Formula & Space group & System & Method & Remark & Result & lab value \\
\hline
In$_{4}$Sn$_{4}$Bi$_{3}$Sb & P3m1 & - & MACE-MPA-0 (machine-learned potential) & - & volume per atom 30.9 Å³/atom & - \\
wurtz-stannite copper zinc silicon sulfide & - & silicon-site arsenic, site fraction 1/4 & DFT-HSE06 & - & computed maximum bandgap in the neighbourhood of the Fermi energy 1.092 eV; computed ε(lowest unoccupied) − ε(highest occupied) 0.667 eV; net spin magnetic moment per cell 1 μB; max. atomic spin moment m$_{s}$ 0.142 μB & undoped Cu2ZnSiS4 (orthorhombic, wurtzite-derived, Pmn21): band gap 3.04 eV \\
ordered Mg$_{0.25}$Cd$_{0.5}$Hg$_{0.25}$Te & I$\bar{4}$2m & neutral mercury antisite on the magnesium site, supercell size: 40 atoms & M06 & - & computed maximum bandgap in the neighbourhood of the Fermi energy 1.956 eV; computed ε(lowest unoccupied) − ε(highest occupied) 1.956 eV & - \\
ordered Ga$_{0.75}$Al$_{0.25}$P$_{0.5}$As$_{0.5}$ & Amm2 & neutral oxygen at an interstitial site, 32-atom supercell, referenced to the pure elements & DFT-r2SCAN & - & defect formation enthalpy ΔH$_{f}$ -1.97 eV & - \\
MnB$_{2}$GeO$_{6}$ & R$\bar{3}$ & boron-site cadmium, site fraction 1/8 & r2SCAN+rVV10 & - & computed maximum bandgap in the neighbourhood of the Fermi energy 2.526 eV; computed ε(lowest unoccupied) − ε(highest occupied) 0.000 eV & - \\
gallium(010) surface & Cmcm & t$_{film}$ = 16.0 Å & DFT-HSE06 & doubtful: it includes the strain energy of another functional's geometry & surface energy 0.62 J/m² & Ga (Cmce): mean surface energy 0.767 J/m² (283 to 293 K) \\
Mg$_{2}$Ag$_{2}$In & - & thin film exposing the (100) face, about 8 Å thick, orientation given in the ordered crystal's axes, with copper in place of the outermost silver & DFT-PBEsol & - & mean nearest-neighbour (NN) spacing 2.673 Å; thickness t measured between outermost atomic centres 6.209 Å; distance from a substituted site to the nearest host atom in the film 2.646 Å & - \\
Co$_{2}$Al$_{3}$Si & Fd$\bar{3}$m & neutral aluminum antisite on the silicon site, supercell size: 24 atoms & DFT-HSE06 & - & mean density of states in a window of roughly ±0.4 eV centred on E$_{F}$ 0.174 states/eV per atom & - \\
AlIn$_{2}$As$_{3}$ & Cmc2$_{1}$ & - & DFT-r2SCAN & - & computed E$_{gap}$ 0.92 eV & - \\
Zr4InGe & P4/mcc & - & DFT (LDA) & - & mean density of states in a window of roughly ±0.4 eV centred on E$_{F}$ 0.954 states/eV per atom & - \\
ordered Mg$_{0.25}$Zn$_{0.25}$Cd$_{0.5}$O & Pmmm & - & AM05 & - & mean density of states in a window of roughly ±0.4 eV centred on E$_{F}$ 0.106 states/eV per atom; highest Γ-point phonon frequency of the simulation cell 515.6 1/cm & - \\
Ta$_{2}$S$_{3}$ & P6$_{3}$22 & - & DFT-r2SCAN & - & a-axis lattice constant 5.736 Å; cell length c 12.57 Å & - \\
RbNaS(100) surface & P4/nmm & t$_{film}$ = 4.7 Å & DFT-HSE06 & - & computed E$_{gap}$ 2.19 eV & - \\
ZnInAsSe & R3m & (11-20) surface, 12.5 Å film & DFT-r2SCAN & - & valence band maximum below the vacuum level 5.46 eV & - \\
RbLiBr2 & Immm & - & DFT-HSE06 & - & volume per atom 32.1 Å³/atom & RbLiBr2 (Cmcm): volume 31.56 Å³/atom (diffraction) \\
PbCd3Se4 & Cm & - & DFT-HSE06 & - & bulk elastic modulus 27 GPa & - \\
indium disilicate & C2/m & indium-site ruthenium, site fraction 1/6 & DD-r2SCANH & - & computed maximum bandgap in the neighbourhood of the Fermi energy 4.505 eV; computed ε(lowest unoccupied) − ε(highest occupied) 4.505 eV; net spin magnetic moment per cell 1 μB; max. atomic spin moment m$_{s}$ 0.755 μB & - \\
Mn$_{2}$CoO$_{6}$ & P$\bar{3}$1m & atomically thin sheet, N = 2 layers & HSE06+D3(BJ) & - & computed E$_{gap}$ 2.82 eV & - \\
VNbO$_{4}$ & Pbcn & vanadium-site nickel, site fraction 1/8 & DFT-HSE06 & - & mean density of states in a window of roughly ±0.4 eV centred on E$_{F}$ 0.001 states/eV per atom; net spin magnetic moment per cell 15 μB; max. atomic spin moment m$_{s}$ 1.722 μB & - \\
CaMg$_{2}$PBi & P3m1 & magnesium-site beryllium (4-fold site), site fraction 1/18 & DFT-r2SCAN & - & a-axis lattice constant 4.466 Å; cell length c 7.322 Å; mean dopant-site bond length (CN = 4) 2.557 Å; volumetric strain based on volume per atom -1.308 % & - \\
Ba$_{2}$Zn(101) surface & I4/mcm & t$_{film}$ = 13.7 Å & optPBE-vdW & - & mean density of states in a window of roughly ±0.2 eV centred on E$_{F}$ 1.360 states/eV per atom & - \\
AuAgSb & F-43m & (110) surface, 18.2 Å film & r2SCAN+SOC & - & work function Φ 4.80 eV & - \\
CsRbTlBi & - & (010) film, about 9 Å thick (on the ordered crystal's own axes) & HISS+SOC & - & computed E$_{gap}$ 0.00 eV & - \\
YHfCu4 & P4/mmm & - & DFT-PBEsol & - & E$_{f}$ -0.14 eV atom⁻¹ & - \\